WC run on NbSe2, atomically thin sheet finished: vacuum work function = 5.57 eV
LDA run on TaMoS3Se (P3m1) finished: D(E) averaged from about 0.4 eV below to about 0.4 eV above EF = 0.348 states/eV per atom
HSE06@PBE run on Hf3S4Se4Zr (P3m1, #156), atomically thin sheet, 2 layers finished: calculated E_gap = 1.44 eV
r2SCAN+rVV10 run on AsFeLi(100) (P4/nmm, #129), 5.6 Å film (remark: doubtful: it includes the strain energy of another functional's geometry) finished: surface energy γ = 1.66 J/m^2
GGA-PBEsol run on In2N5Sc2Y(010) (Immm, #71), 7.0 Å film finished: mean nearest-neighbour distance = 2.270 Å, film thickness t from the outermost nuclear positions = 4.673 Å, shortest nearest-neighbor distance = 2.228 Å
GGA-PBEsol run on Cd2HfO6Ti (R3, #146) finished: average high-frequency dielectric constant = 5.869, direction-averaged n(0) = 2.423, optical birefringence (extraordinary minus ordinary) = -0.081
GGA-PBEsol run on AlCuO6Ti2 (R3, #146), neutral O monovacancy (VO) (site 1 of 2), 40-atom cell, from the pure elements finished: formation enthalpy = 5.04 eV
r2SCAN+rVV10 run on ilmenite NaBiO3 (R-3), (11-20) surface, 5.6 Å film finished: valence band maximum below the vacuum level = 6.89 eV
r²SCAN run on Al4MoNi (I4/mmm, #139) finished: Γ-point frequency of the computational cell's topmost phonon branch = 425.5 cm⁻¹
r²SCAN run on rutile-type O2Si finished: mean atomic volume = 7.8 Å³ per atom [lab value: volume = 7.76 Å³/atom (diffraction)]
r²SCAN run on CNb2S2, P incorporated on the S sublattice (PS) in a sheet, 7.14% P finished: geometric thickness (center to center of the outermost atoms) = 5.704 Å, mean dopant-site bond length (CN = 3) = 2.524 Å, change in the in-plane area per atom = -0.330 %
LDA run on Sb2SnTe4 (R-3m, #166), atomically thin sheet, 1 layer finished: valence band maximum below the vacuum level = 5.18 eV
HSE06@PBE run on CdO2Pb(010) (P21/m, #11), 8.0 Å film finished: valence band maximum below the vacuum level = 6.02 eV
GGA-PBE run on Mo2WS6 (Cm) (remark: doubtful: it includes the strain energy of another functional's geometry) finished: ΔH_mix relative to MoS2 (R3m) and WS2 (R3m) = -2.496 meV per atom
r2SCANh run on GeN4SiSn (Cc, #9), Ga incorporated on the Sn sublattice (GaSn), 1 in 4 (remark: doubtful: the moment doesn't fit the electron count, so bands are partly filled on this k-mesh) finished: calculated widest DOS gap near the Fermi level EF = 2.535 eV, calculated energy separation between the highest filled and lowest empty states = 0.000 eV, M_tot per cell = 0.750 Bohr magnetons, largest local magnetic moment (spin contribution) = 0.148 Bohr magnetons
GGA-PBEsol run on Ti2CO (R-3m), (11-20) surface, 7.5 Å film finished: surface energy γ = 2.91 J/m^2
rev-vdW-DF2 run on Ge2Sc2Te5 (P-3m1, #164), neutral Te monovacancy (VTe) (next to 3 Sc), 36-atom cell (remark: doubtful: the moment doesn't fit the electron count, so bands are partly filled on this k-mesh) finished: M_tot per cell = 1.56 Bohr magnetons, largest local magnetic moment (spin contribution) = 0.211 Bohr magnetons
GGA-PBEsol run on TiW4 (Fmmm, #69) finished: a = 3.143 Å, lattice constant b = 4.475 Å, unit-cell parameter c = 22.27 Å, mass per unit volume = 16.61 g/cm3, mean nearest-neighbour distance = 2.721 Å, shortest nearest-neighbor distance = 2.718 Å
GGA-PBE run on AgIn2(10-11) (P-3m1, #164), 10.7 Å film finished: surface energy γ = 0.48 J/m^2
GGA-PBEsol run on HfNiPZr(010) (P21/m, #11), 3.6 Å film finished: D(E) averaged from about 0.2 eV below to about 0.2 eV above EF = 1.170 states/eV per atom
GGA-PBE run on B20 NiSi (P213), (001) surface, 6.7 Å film finished: vacuum work function = 4.67 eV [lab value: NiSi (Pnma): work function = 4.84 eV]
PBE+D3(BJ) run on Bi4Sb2Te9 (C2/m, #12), atomically thin sheet, 1 layer finished: cleaving energy = 0.44 J/m^2
PBEsol+D3(BJ) run on BiSbSeTe2 (R3m, #160), atomically thin sheet, 1 layer finished: mh* (harmonic average over directions) = 0.274 m_0
r²SCAN run on SbPbAsO6 (P312) finished: conduction-band effective mass = 0.38 m_0